{"formula": "cubic-phase AlN containing 10^15.7 magnesium atoms/cm³ and 10^19 indium atoms/cm³, grown in 10^0 bar of hydrogen at 900 °C (anion share 1) and subsequently heat-treated at 600 °C", "xc": "VASP (PBEsol with hybrid band edges)", "remark": "hydrogen from H2 or its compound with the anion, whichever gives it the lower chemical potential", "acceptor level measured from the valence-band edge [eV]": 0.444}
{"formula": "AlSb:Zn (N_Zn = 10^19.7 cm⁻³, T_growth = 900 °C, anion share = 0.7)", "xc": "VASP (PBEsol with hybrid band edges)", "log₁₀ of the free-hole density nh in cm⁻³": 19.69, "acceptor level measured from the valence-band edge [eV]": 0.0335, "supersaturation Δμ [eV]": -0.174}
{"formula": "SrLaSe3 (1 0 0)", "sg": "P2_1/c", "xc": "r2SCAN+rVV10", "E_surf [J m⁻²]": 0.5}
{"formula": "Si: the Si(001) surface with 3 O and 1 H added, structure ecf5da", "xc": "Our DFT code (PBEsol)", "energy referenced to the starting point [eV]": 0.08}
{"formula": "EuCo2Al9", "sg": "P6/mmm", "xc": "r2SCAN", "volume [Å³ per atom]": 17, "observed": "volume 17.40 Å³/atom (293 K, diffraction)"}
{"formula": "NV defect (q = −1) in 3C-SiC with strain components of +0.75%, +0.75% and +2%", "xc": "r2SCAN with broken-symmetry determinants", "E_singlet − E_triplet [eV]": 0.20}
{"formula": "rock-salt rubidium chloride", "sg": "Fm-3m", "xc": "r2SCAN+rVV10", "computed direct band gap [eV]": 5.53, "observed": "band gap 8.2 eV (NaCl type)"}
{"formula": "PbCd(BO3)2", "sg": "R-3", "xc": "HSE06+D3", "volume [Å³ per atom]": 11}
{"formula": "CsPt2Ge2 (0 0 1)", "sg": "Fmmm", "xc": "PBE", "E_vac − EF [eV]": 1.1}
{"formula": "crystal of GaAs with beryllium doping of 10^19.7 per cm³, thermally annealed at 400 °C following 900 °C growth at anion share 0.7 under hydrogen at 10^−1 bar", "xc": "VASP (PBEsol)", "remark": "in holes, at the solubility limit", "doping limit in cm⁻³ (log10)": 20.89}
{"formula": "ramsdellite titanium(IV) oxide", "sg": "Pnma", "xc": "r2SCAN", "net spin moment [Bohr magnetons per atom]": 0.0}
{"formula": "beryllium silicon nitride", "sg": "P4_12_12", "xc": "DD-r2SCANH", "computed band gap [eV]": 7.5}
{"formula": "LaIrGe", "sg": "P4/nmm", "case": "(001) surface", "xc": "r2SCAN+rVV10", "E_surf [J m⁻²]": 0.6}
{"formula": "TlGaF6", "sg": "R-3", "xc": "r2SCAN", "electron density-of-states effective mass [mₑ]": 0.58, "minimum directional electron effective mass [mₑ]": 0.55, "heaviest principal electron mass [mₑ]": 0.61, "vertical energy gap from the conduction band edge to the next band up [eV]": 5.00, "DOS effective mass md* for holes [mₑ]": 10.75, "lowest hole effective mass in any crystal direction [mₑ]": 4.24}
{"formula": "SiC: 4H-SiC with 4 C and 1 H added, structure a3c77c", "xc": "Our DFT code (PBEsol)", "energy referenced to the starting point [eV]": 0.53}
{"formula": "ScAlTeO6", "sg": "P312", "xc": "the learned potential PET-OMATPES (at r2SCAN's structures)", "MLIP formation energy [eV/atom]": -2.608, "E − E(mixture or other trial) by ML potential [meV/atom]": 22, "MLIP pressure at the DFT cell [GPa]": -0.4}